compound, symmetry, method, K0 [GPa], lab value
TaNbPt14, P-1, SevenNet-0 (machine-learned potential), 236, -
CsAuZnSe2, Cmme, MACE-MPA-0 (machine-learned potential), 17, -
LiTbNiSn, "F-43m, cubic", PET-OMat-S (machine-learned potential), 82, -
TaMoN, "P4/nmm, tetragonal", BEEF-vdW, 297, -
ZrCoNi, "Cmcm, orthorhombic", MACE-MPA-0 (machine-learned potential), 159, -
Lu3SbO3, "C2/m, monoclinic", SevenNet-l3i5 (machine-learned potential), 87, -
zinc-blende HfN, -, r²SCAN, 204, HfN (Fm-3m): bulk modulus = 260 GPa
MgTaRu2, "Fm-3m, cubic", r²SCAN, 215, -
LuCuO3, Pbcm, MACE-MPA-0 (machine-learned potential), 147, -
GaAl4BAs6, "P3m1, trigonal", r²SCAN, 80, -
WS2, Pa-3, vdW-DF2, 126, WS2 (P63/mmc): bulk modulus = 61 GPa
KRb2Ag3BiSb, "R3m, rhombohedral", r²SCAN, 19, -